DFT results

- CsCl-type TlBr (space group Pm-3m, No. 221): DFT-PBE calculated smallest direct gap 1.997 eV [experimental value: smallest direct gap = 3.05 eV (optical)]